compound  symmetry  system  observed  theory  remark  result
SnSc5S4  I4/m  in the unit cell of Sc5SnSe4  -  r2SCAN  -  mean distance to the nearest neighbour 2.711 Å; mean distance from the S site to its 6 nearest neighbours 2.767 Å
Al2Co2Ir2MnHf  P-4m2  -  -  PBEsol  -  volume 13.4 Å³/atom
AgGe2Te3  C2/c  -  -  r2SCAN  -  shortest distance from Ge to its first shell of neighbours 2.881 Å; longest distance from Ge to its first shell of neighbours 3.016 Å
NbSiC2  P3m1  -  -  r2SCAN  -  lattice constant a 3.213 Å; lattice constant c 21.96 Å; density 4.906 g/cm³; mean distance to the nearest neighbour 1.960 Å
Pd4La3Si4  Immm  -  -  PBEsol  -  density of states within about 0.4 eV of the Fermi level 0.682 states/eV per atom
LaBaPSe  R3m  -  -  MACE-MPA-0+D3(BJ) (machine-learned potential)  -  lowest optical phonon at the zone centre (negative if imaginary) 80.65 cm⁻¹
ordered Sn0.5Ge0.5GaP2  Fmm2  -  -  rMS-RPBEl  -  density of states within about 0.2 eV of the Fermi level 0.244 states/eV per atom
SnCuLiMgSTe3  P1  -  -  r²SCANh  -  calculated smallest direct gap 1.417 eV; median energy of the optical transitions 5.026 eV
FeHf2N  P6_3/mmc  -  -  TM  -  calculated band gap 0.00 eV
FeYO3  P4mm  -  FeYO3 (Pnma): band gap 2.58 eV  BEEF-vdW  not the ground state  calculated band gap 0.00 eV
SnO  Cmce  pressurized to 2 GPa  SnO (P4/nmm) at ambient pressure: volume 17.46 Å³/atom (diffraction)  rev-vdW-DF2  -  volume 16.8 Å³/atom
scheelite-type MoSrO4  -  pressurized to 16 GPa  -  vdW-DF2  doubtful  hole mass (harmonic mean over directions) 2.308 m_e